First-principles data

Crystal; Space group; Case; Theory; Remark; Result; observed
SnMn4O8; C2/m; neutral missing Mn atom (4-fold site), 26-atom supercell; OFR2; not the ground state; "M_tot per cell 25 μB; maximum atom-resolved spin moment 3.906 μB"; -
LuYO3; R-3; (0001)-oriented surface, 9.9 Å thick film; HSEsol; -; CBM depth below vacuum 0.8 eV; -
Zr4GeC2S; P-6m2; (11-20)-oriented surface, 8.4 Å thick film; HSE06; doubtful: it includes the strain energy of another functional's geometry; surface formation energy 2.2 J m⁻²; -
AlNiSc2; -; (110)-oriented film, film thickness ~9 Å; vdW-DF3-opt1; -; DOS near EF (about ±0.2 eV) 0.829 states/eV per atom; -
ZnCd3Te2Se2; C2; -; PET-OMat-S (machine-learned potential); -; cell volume per atom 31 Å³ per atom; -
La8Ge5As; I-4; neutral interstitial C, 28-atom supercell, elemental reference states; HSE06; doubtful: it includes the strain energy of another functional's geometry; ΔEf 1.5 eV; -
Mo2HfS6; P-31m; -; rev-vdW-DF2; -; DOS near EF (about ±0.4 eV) 0.533 states/eV per atom; -
GaRuMnTa; F-43m; -; r2SCAN-L; -; total magnetic moment per atom 0.2 μ_B/atom; -
Zn3STe2; C222; Al at the Zn position (next to 4 Te), 1 in every 12 substituted; HSE06; -; "computed max. energy gap near EF 1.090 eV; computed energy gap between occupied and unoccupied states 0.000 eV"; -
CuSiO3; Pmma; Mo substituting for Cu, 1 in 6; HSE06; "not the ground state; doubtful"; computed max. energy gap near EF 1.686 eV; undoped CuSiO3 (dehydrated dioptase, R-3): band gap 3.52 eV (powder, 300 K, UV-VIS reflectance)
Sn4GeSSe9; Cm; 2D sheet, 1L nanosheet; r2SCAN+D3(BJ)+SOC; doubtful: it includes the strain energy of another functional's geometry; ΔEf -0.3 eV/atom; -
MnTiBa2Se6; P-3m1; -; HSE06; not the ground state; total magnetic moment per atom 0.3 μ_B/atom; -
V3Mg2O8; C2/m; (100)-oriented surface, 9.8 Å thick film; r²SCAN; -; maximum atom-resolved spin moment 0.872 μB; -
PdTiGe; P-62m; -; r²SCAN; doubtful: the average over energy may be far from the value at the Fermi level itself, and can even change the other way; DOS near EF (about ±0.4 eV) 0.579 states/eV per atom; -
RbTe; P-62m; P at the Te position (site 2 of 2), 1 in every 18 substituted; r²SCAN; -; "lattice parameter a 10.05 angstrom; avg. dopant–NN distance 2.382 angstrom"; -
Al4AgCo2; R-3m; (11-20)-oriented surface, 4.2 Å thick film; MS0; -; total magnetic moment per atom 0.4 μ_B/atom; -
NbO; Pm-3m; F at the O position, 1 in every 12 substituted; r²SCAN; -; DOS near EF (about ±0.4 eV) 0.447 states/eV per atom; -
Hg3Zn3Se2Te4; Pmm2; -; r²SCAN; -; "lattice parameter a 4.372 angstrom; lattice parameter b 4.387 angstrom; length of lattice vector c 18.63 angstrom; ρ 6.817 g/cc; average nearest-neighbor distance 2.649 angstrom; Zn–neighbour distance averaged over the 4 closest atoms 2.585 angstrom"; -
AlNb8; Fmmm; neutral missing Nb atom (next to 1 Al and 13 Nb), 36-atom supercell; HSE06; -; DOS near EF (about ±0.4 eV) 0.840 states/eV per atom; -
ZrMg; -; (001)-oriented film, parent-cubic {100} orientation, thickness of about 10 Å, with replacement of the outermost magnesium by cadmium; r²SCAN; -; computed VBM–CBM gap 0.0 eV; -
Sn4Au; -; (001)-oriented film, ~10 Å thick, outermost Sn replaced by Ag; PBEsol; -; vacuum work function 4.3 eV; -
CuIrMo6; Pm-3; Pt at the Cu position, 1 in every 4 substituted; GAM; -; DOS near EF (about ±0.4 eV) 1.034 states/eV per atom; -
Ta3Cr2Mn; Cmmm; -; PET-OMat-S (machine-learned potential); -; cell volume per atom 15 Å³ per atom; -
ICl; Cm; neutral missing Cl atom (1-fold site), 32-atom supercell; EV93; -; "M_tot per cell 1 μB; maximum atom-resolved spin moment 0.270 μB"; -